Calculations on trigonal Au2Se (space group #164) with DFT (r2SCAN) yield a volume of 20 Å³/atom. With rSCAN, we obtain for rhombohedral Ca2AuO2Cl (space group #166) (under biaxial strain of +2% in the (0001) plane) a volume of 19 Å³/atom. Calculations on cubic K2LiRhF6 (space group #225) with rSCAN yield a volume of 13 Å³/atom. Experimentally, unstrained TiRu (Pm-3m) has a volume of 14.42 Å³/atom (diffraction). Calculations on B2 TiRu (space group #221) (uniaxial [111] strain of -0.5%) with TPSS yield a volume of 14 Å³/atom. In experiments on C8H4N2S2 (P21/c) at ambient pressure, the volume is 11.69 Å³/atom (153 K, diffraction). With rVV10, we obtain for C8H4N2S2 (space group P21/c) (at 4 GPa) a volume of 10 Å³/atom. Experimentally, unstrained C3H3N7O3 (P-1) has a volume of 10.86 Å³/atom (150 K, diffraction). With r2SCAN+D3(BJ), we obtain for triclinic C3H3N7O3 (space group #2) (under biaxial strain of -1.6% in the (100) plane) a volume of 10 Å³/atom. Measurements on BaCu2GeS4 (P31) find a volume of 21.65 Å³/atom (diffraction). With DFT (PBEsol), we obtain for BaCu2GeS4 (space group I-42m) a volume of 21 Å³/atom. With SevenNet-l3i5 (machine-learned potential), we obtain for orthorhombic Ca2Y4Au4ZnAgIn6 (space group #44) a volume of 24 Å³/atom. Calculations on MgLuCu2 (space group Cmcm) with hybrid DFT (HSE06) yield a volume of 19 Å³/atom. In the lab, Cu (Fm-3m) shows a volume of 11.79 Å³/atom (293 K, diffraction). With WC, we obtain for Cu (space group Fm-3m) a volume of 12 Å³/atom. Calculations on orthorhombic ZrCuAl (space group #74) with EAM (force field) yield a volume of 16 Å³/atom. In the lab, unstrained Al2SiO5 (P-1) shows a volume of 9.14 Å³/atom (diffraction). Calculations on kyanite (Al2SiO5) (space group #2) (uniaxial [100] strain of -2.4%) with PET-OMAD-S (machine-learned potential) yield a volume of 9 Å³/atom.